Computed values

[PBEsol] ordered Sn₀.₅GeSi₅.₅C (Cm): ρ = 3.402 g cm⁻³, mean nearest-neighbour distance = 2.158 Å, a = 25.48 Å, b = 3.647 Å, cell length c = 6.475 Å, cell angle beta (conventional cell) = 104.4 deg
[PBE] (11-20)-oriented CoCu surface (P-6m2), 4.9 Å film: total magnetic moment per atom = 0.84 μ_B/atom
[r2SCAN+D3(BJ)] WMoSe4 (P-6m2): bulk modulus = 53 GPa
[PBE] (100)-oriented ZrGa2-type TiAl₂ surface, 3.9 Å film: workfunction = 4.16 eV
[PBEsol] MnP-type PdSi: volume per atom = 14.5 Å3/atom; vs lab value: volume = 14.65 Å³/atom (diffraction)
[r2SCAN] MnO₂, slab model of the (100) surface, about 9 Å thick (remark: not the ground state): maximum spin magnetic moment on a single atom = 2.463 μB
[PW91] HfO₂ (Pca2₁): computed energy gap = 4.31 eV; vs lab value: HfO2 (phase not stated): band gap = 5.5 eV
[PBE] RbBr (P4/mmm), substitutional Se on the Br site, under +1% of biaxial strain in the (001) plane, 25% Se: total magnetization of the cell = 1 μB, maximum spin magnetic moment on a single atom = 0.713 μB
[MEAM (force field)] (10-10)-oriented alpha-Ti surface (P6₃/mmc), 15.1 Å film: surface energy = 2.31 J/m^2; vs lab value: Ti (P63/mmc): mean surface energy = 1.7 J/m²
[WC] TiTaSi₂ (R-3m), substitutional Zr on the Ta site, 25% Zr: mean density of states in a window of roughly ±0.4 eV centred on EF = 0.517 states/eV per atom
[PBEsol] SrTiO₃ (P4/mmm), under -0.75% of biaxial strain in the (001) plane: a = 3.867 Å, cell length c = 3.914 Å
[PBE] Be₃PAs (Pmm2): volume per atom = 13.9 Å3/atom
[r2SCAN] Na₂NBr (P-6m2), substitutional C on the N site, 1 in 8: a = 3.994 Å, cell length c = 11.97 Å, average distance from the dopant site to its nearest neighbor = 1.209 Å, change in cell volume per atom = 1.267 %
[PET-MAD-S 1.6 (machine-learned potential)] ordered PbSi₁.₅Ge₂.₅ (C2): volume per atom = 25.0 Å3/atom
[PBE+D3(BJ)] BiSbSeTe2 (R3m), sheet, 1 layer (remark: doubtful): E_vac − E_VBM = 5.08 eV
[PBE+D3] (11-20)-oriented ordered Mg₀.₂Cd₀.₂Zn₀.₆Se surface (R3m), 8.2 Å film: electron affinity = 3.72 eV
[PBE] YTiSi (P4/nmm), neutral H at an interstitial site, 24-atom cell, from the pure elements: ΔEf = -0.74 eV
[r2SCAN] HfTiC2 (P4/mmm), neutral Ti-on-Hf antisite, 32-atom cell: mean density of states in a window of roughly ±0.4 eV centred on EF = 0.134 states/eV per atom
[r2SCAN] ordered Mg₀.₅Hg₀.₂₅Zn₀.₂₅O (P4/mmm), neutral missing Mg atom, 32-atom cell: mean radial displacement of the defect's first coordination shell (positive outward) = 0.209 Å, maximum host-atom displacement Δr_max = 0.226 Å
[PW91] (010)-oriented ordered W₀.₅Mo₀.₅Ge₀.₅Si₁.₅ surface (Amm2), 9.2 Å film (remark: doubtful): mean density of states in a window of roughly ±0.2 eV centred on EF = 0.520 states/eV per atom
[PET-OMAD-S (machine-learned potential)] (10-10)-oriented wurtzite GaSb surface, 7.6 Å film: surface energy = 0.45 J/m^2
[LDA] NiFe, slab model of the (110) surface, about 9 Å thick ({100} on the underlying cubic axes), with Cu for the outermost Fe: mean density of states in a window of roughly ±0.2 eV centred on EF = 0.821 states/eV per atom, DOS spin polarization near EF = -49.35 %, maximum spin magnetic moment on a single atom = 2.589 μB
[PET-OMAD-S (machine-learned potential)] ordered LuSe₀.₂₅S₀.₇₅ (Pm-3m): polycrystalline shear modulus in the Voigt-Reuss-Hill approximation = 17.25 GPa, E_Hill = 47.04 GPa, maximum zone-centre vibrational frequency of the computational cell = 286.3 cm⁻¹, alloy formation enthalpy from the Fm-3m parent compounds LuS and LuSe = 20.37 meV per atom
[r2SCAN+D4] NaNCO (R3m), neutral missing N atom, 52-atom cell: computed widest band gap in the vicinity of the Fermi level = 4.426 eV, computed energy separation between the highest filled and lowest empty states = 0.000 eV
[r2SCAN] ordered Ta₀.₅Nb₀.₅N (Imm2), substitutional B on the N site (next to 4 Nb and 2 Ta), 5% B (remark: doubtful): mean density of states in a window of roughly ±0.4 eV centred on EF = 0.205 states/eV per atom
[PBE] (001)-oriented LuNi₄P₂ surface (P4₂/mnm), 5.3 Å film: workfunction = 4.11 eV
[HSE06] BN (P-6m2), two-dimensional crystal, 2 layers (remark: doubtful): electron affinity = 0.88 eV; vs lab value: BN (cubic, F-43m): electron affinity = -0.3 eV
[PET-OMat-S (machine-learned potential)] (001)-oriented rutile-type VF₂ surface, 4.9 Å film: surface energy = 1.06 J/m^2
[r2SCAN] (11-20)-oriented RbTlSnF₆ surface (P3m1), 12.4 Å film: E_vac − E_VBM = 7.91 eV
[PBEsol] Ni2Al5 (C2/m): mean density of states in a window of roughly ±0.4 eV centred on EF = 0.344 states/eV per atom
[PBEsol] (11-20)-oriented CsBiF₆ surface (R-3), 8.0 Å film: electron affinity = 6.21 eV
[PBEsol] ordered NaZnAs₀.₅Sb₀.₅ (P4mm), neutral Sb antisite on the As site, 24-atom cell: mean density of states in a window of roughly ±0.4 eV centred on EF = 0.079 states/eV per atom